Measurements on Al5C3N (alloy, P63/mmc) find a band gap of 2.2 eV.
Task: estimate the r²SCAN+D3(BJ)-ATM result for Al5C3N in P63mc.
Answer: calculated band gap 1.15 eV

Q: What does PBEsol give for V₆WSn in Pm3̄?
A: The lowest ω_opt(Γ) (< 0 if imaginary) is 100.1 cm-1, the λ is 0.372 and the conduction-electron mean free path at 300 K is 2.821 nm.

Q: What does PBEsol give for MgLaAgAu in R3m?
A: The E_form is -0.51 eV/atom.

Task: estimate the r2SCAN result for PdPbCl6 in R-3m.
Answer: calculated band gap 1.03 eV

Q: What does PBEsol give for LiAgGa₂S₄ in I4̄2m?
A: The harmonic mean of the directional hole effective masses is 0.862 m_e, the isotropic shear modulus μ (Hill approximation) is 22.91 GPa, the VRH-averaged elastic modulus E is 60.91 GPa, the C11 is 78.46 GPa, the C12 is 56.77 GPa and the C13 is 45.72 GPa.

Task: estimate the vdW-DF-cx result for BiTaO4 in Cm (remark: doubtful: it includes the strain energy of another functional's geometry).
Answer: E_form -2.26 eV/atom

Task: estimate the r²SCAN+rVV10 result for F in C2/m (at 1.5 GPa).
Answer: volume 11.6 A^3/atom

Task: estimate the HSE06 result for Mo₂GaC in P6̄m2 (remark: without LO-TO splitting).
Answer: highest phonon wavenumber at q = 0 (without LO–TO splitting) 682 cm-1